DFT results

At the PBE+D3(BJ) level, Ca2AsF in P-3m1 shows an average volume per atom of 23 Å³/atom.

According to PBE0@PBE, a free-standing 2D crystal of ordered WS1.5Se0.5 (remark: doubtful) has a conduction band minimum below the vacuum level of 2.8 eV.

According to DFT-r2SCAN, chalcopyrite CuInS2 in I-42d has a cell parameter a of 5.521 Å, a c of 11.13 Å, a ρ of 4.748 g/cm³ and a mean distance to the closest neighbouring atom of 2.356 Å. In the lab, it shows a = 5.528, c = 11.08 Å (chalcopyrite, 298 K) and a density of 4.73 g/cm³ (tetragonal).

According to DFT-r2SCAN, hcp Ir in P63/mmc, #194 ((0001) plane strained biaxially by +2%) has a lattice strain perpendicular to the (0001) planes of -1.486 %.

At the DFT (LDA) level, tetragonal YBaCuFeO5 in P4mm, #99 (remark: doubtful) shows a N(E) within ~0.2 eV of EF of 0.422 states/eV per atom.

At the DFT-PBEsol level, tetragonal La2CoSnO6 in P4/mmm, #123 shows a cell parameter a of 3.936 Å, a c of 7.936 Å, a ρ of 7.449 g/cm³, a mean distance to the closest neighbouring atom of 2.081 Å, a d_min(Co–first shell) of 1.923 Å and a longest Co–X distance (X = first-shell neighbor) of 1.968 Å.

At the DFT-PBEsol level, ZrRuN2 in P4/mmm shows a formation energy per atom of -0.7 eV/atom.

According to DFT-r2SCAN, trigonal SrCr2Ge2O8 in P-3, #147 has a highest spin moment of any atom of 2.780 μ_B.

At the DFT-PBE level, hexagonal HfN in P63/mmc, #194 (starting from the NiAs-type structure) (remark: doubtful) shows a mean Fermi velocity ⟨vF⟩ of 5.617 10⁵ m/s.

At the vdW-DF-cx level, rock-salt SiC in Fm-3m, #225 (remark: doubtful: it includes the strain energy of another functional's geometry) shows a ΔE relative to R3m of 660.5 meV atom⁻¹.

At the PET-MAD-S 1.6 (machine-learned potential) level, trigonal PbZnSe2 in P3m1, #156 shows a frequency of the lowest Γ-point optical mode (negative values denote imaginary frequencies) of -38.16 cm⁻¹.

At the DFT-PBEsol level, orthorhombic KNaGeAs2 in Ima2, #46 ((001) plane strained biaxially by -0.5%) shows a calculated direct gap Eg,dir of 0.681 eV.

At the TPSS level, trigonal SnPb2SeTe2 in P-3m1, #164 shows a calculated direct gap Eg,dir of 0.446 eV.

According to DFT-PBE, ZrSnO4 in Cmmm has a conduction-band effective mass of 0.33 mₑ.

At the optB88-vdW level, wurtzite Si0.5Ge0.5 shows a calculated direct gap Eg,dir of 0.468 eV.

According to PBE+U, orthorhombic TmCoO3 has a cell parameter a of 5.452 Å, a unit cell dimension b of 7.339 Å and a c of 5.099 Å. In experiments on it, a = 5.413, b = 7.328, c = 5.105 Å (diffraction, on the paper's own axes).

At the DFT-PBE level, CuAu-ordered In0.5Ga0.5P in P-4m2, #115 shows a frequency of the lowest Γ-point optical mode (negative values denote imaginary frequencies) of 80.79 cm⁻¹.

At the DFT-PBE level, Ag shows a N(E) within ~0.2 eV of EF of 0.275 states/eV per atom and a mean Fermi velocity ⟨vF⟩ of 13.95 10⁵ m/s.

At the RPBE level, rhombohedral Sc2BiAlO6 in R3, #146 shows a direction-averaged hole mass mh (harmonic mean) of 2.175 mₑ.

At the DFT-PBEsol level, orthorhombic ZrPtGe2 in Pmn21, #31 ((010) plane strained biaxially by +2.4%) shows a N(E) within ~0.2 eV of EF of 0.402 states/eV per atom, an E(ε) − E(0) of 11.43 meV atom⁻¹ and a mean in-plane stress σ∥ (positive = tensile) of 4.470 GPa.

According to EDIP (force field), Si in Ia-3 (+3% biaxial strain in the (001) plane) (remark: without LO-TO splitting) has an ω_max(Γ) of 565 cm⁻¹. Experiment gives unstrained Si (diamond, Fd-3m) a highest zone-centre phonon of 15.56 THz (Raman spectroscopy).

At the DFT-r2SCAN level, tetragonal AgAuSn in I4/mmm, #139 (remark: doubtful: it includes the strain energy of another functional's geometry) shows a formation energy per atom of -0.1 eV/atom.

At the LDA+U level, a sheet of HgSnBr6 (remark: doubtful) shows a direction-averaged hole mass mh (harmonic mean) of 1.199 mₑ.

According to revTPSS, orthorhombic ordered Si0.5Ge0.125Sn0.375 in Cmm2, #35 ((001) plane strained biaxially by -0.8%) has an average volume per atom of 25 Å³/atom.

At the SevenNet-l3i5 (machine-learned potential) level, monoclinic Cu2CdZnO4 in Pm, #6 shows a bulk modulus K of 104 GPa.

At the PET-OMat-S (machine-learned potential) level, orthorhombic Ag3Cu3Sn2 in Amm2, #38 ((010) plane strained biaxially by +1%) shows an E(ε) − E(0) of 1.064 meV atom⁻¹ and a mean in-plane stress σ∥ (positive = tensile) of 1.005 GPa.

According to RPBE, rhombohedral KYS2 in R-3m, #166 has an average volume per atom of 27 Å³/atom. Experiment gives it a volume of 25.54 Å³/atom (293 K, diffraction).

At the optB88-vdW level, AlAs (remark: without LO-TO splitting) shows an ω_max(Γ) of 346 cm⁻¹. In the lab, it shows a highest zone-centre phonon of 363 cm⁻¹ (zinc blende, Raman).

According to DFT-PBE, tetragonal CuIn2SbS2 in I-4m2, #119 has an average volume per atom of 26 Å³/atom.

According to PW91, tetragonal ordered Hf0.5Ti0.5O2 in P-4m2, #115 (remark: doubtful: it includes the strain energy of another functional's geometry) has a formation energy per atom of -3.3 eV/atom. In the lab, HfTiO4 (orthorhombic alpha-PbO2 type, disordered, Pbcn) shows a formation enthalpy of -2034 kJ/mol (powder, 298 K, oxide-melt solution calorimetry with tabulated oxide enthalpies).

At the MACE-MPA-0 (machine-learned potential) level, monoclinic HfZrN2O in Cm, #8 shows a frequency of the lowest Γ-point optical mode (negative values denote imaginary frequencies) of 57.14 cm⁻¹.

At the DFT-r2SCAN level, monoclinic In3AlP2As2 in C2, #5 shows a calculated bandgap energy of 1.2 eV.